First-principles data

- ReK2Cl2F4 (P42/mnm, No. 136): DFT (r2SCAN) volume per atom 22.2 A^3/atom
- InSbTe2 (R-3m, No. 166): r2SCAN+rVV10 volume per atom 31.3 A^3/atom
- Rh3F4 (Cmmm, No. 65): DFT (r2SCAN) volume per atom 13.3 A^3/atom
- MnTi11O4 (P63/mmc, No. 194): DFT (r2SCAN) volume per atom 13.3 A^3/atom
- Ba8Cu3Nb5O24 (Amm2): DFT (r2SCAN) volume per atom 13.8 A^3/atom
- CoFeGe2 (Cmmm, No. 65): DFT (r2SCAN) volume per atom 14.0 A^3/atom
- Ga2LaLi3 (C2/m, No. 12): DFT (r2SCAN) volume per atom 19.9 A^3/atom
- Rh3GaFeCu3O9 (P3m1, No. 156): r2SCAN+U volume per atom 11.4 A^3/atom
- ScLaC2 (C2/m, No. 12): r2SCAN+rVV10 volume per atom 17.2 A^3/atom
- WAlAuO6 (P21/m, No. 11): DFT (r2SCAN) volume per atom 12.8 A^3/atom
- In2SiSe5 (P-1): r2SCAN+rVV10 volume per atom 25.2 A^3/atom
- MnInAl2 (P4/nmm): DFT (r2SCAN) volume per atom 17.3 A^3/atom
- ZnMn3Te4 (I-42m): r2SCAN+rVV10 volume per atom 30.2 A^3/atom
- Y4Co18NiOs (Imm2): DFT (r2SCAN) volume per atom 14.0 A^3/atom
- NiSr3O4 (C2/m, No. 12), no spin: r2SCAN+U volume per atom 14.9 A^3/atom
- L10 PtFe: DFT (r2SCAN) volume per atom 13.9 A^3/atom; vs experimental value: volume = 13.70 Å³/atom (diffraction)
- RuO2 (Pbcn, No. 60): DFT (r2SCAN) volume per atom 10.3 A^3/atom; vs experimental value: RuO2 (P42/mnm): volume = 10.45 Å³/atom (diffraction)
- Al2O5C (P-1, No. 2): HSE06+D3 volume per atom 10.2 A^3/atom
- ScSr4O5 (I4/m, No. 87): DFT (r2SCAN) volume per atom 18.3 A^3/atom
- ZrZn11 (Pm-3m): DFT (r2SCAN) volume per atom 14.9 A^3/atom
- MnCoYO5 (Pbam, No. 55): r2SCAN+U volume per atom 10.7 A^3/atom
- Zn3N2 (P63/mmc, No. 194): DFT (r2SCAN) volume per atom 11.6 A^3/atom
- Fe4WNb (P63mc, No. 186): DFT (PBEsol) volume per atom 12.1 A^3/atom
- AlPO4 (P-4n2, No. 118): r2SCAN+rVV10 volume per atom 15.9 A^3/atom; vs experimental value: AlPO4 (P3221): volume = 12.88 Å³/atom (298 K, diffraction)